Calculated properties

formula, symmetry, system, theory, volume [Å3/atom], experiment
ferroelectric LN, -, -, PET-MAD-S 1.6+D3(BJ) (machine-learned potential), 10, "volume 10.62 Å³/atom (293 K, diffraction)"
RbBiS2, R-3m, -, DFT-PBE, 29, -
Sc4InN5, R-3m, +0.8% biaxial strain in the (0001) plane, BLYP, 12, -
Al2Ga2N3As, "Pm, #6", -, DFT-PBEsol, 13, -
WMoS2Se2, P-3m1, -1% uniaxial strain along [1-100], PET-MAD-S 1.6+D3(BJ) (machine-learned potential), 19, -
CdHgSeTe, "P3m1, #156", -, DFT-PBEsol, 31, -
tetragonal bismuthyl chloride, "P4/nmm, #129", under 6 GPa, PET-MAD-S 1.6+D3(BJ) (machine-learned potential), 17, "BiOCl (P4/nmm) at ambient pressure: volume 18.49 Å³/atom (293 K, diffraction)"
AlIn2Sc2N5, "Imm2, #44", -, SevenNet-0 (machine-learned potential), 12, -
Rb2AgSbCl6, Fm-3m, +1.2% biaxial strain in the (111) plane, DFT-r2SCAN, 30, -
Bi4AsO4Br, "C2/m, #12", under 2 GPa, DFT-PBE, 19, -
rock-salt cadmium(II) telluride, -, -, SevenNet-0 (machine-learned potential), 29, CdTe (F-43m): volume 34.01 Å³/atom (diffraction)
Ga2AlAs3, Imm2, -1.6% biaxial strain in the (001) plane, DFT-PBEsol, 23, -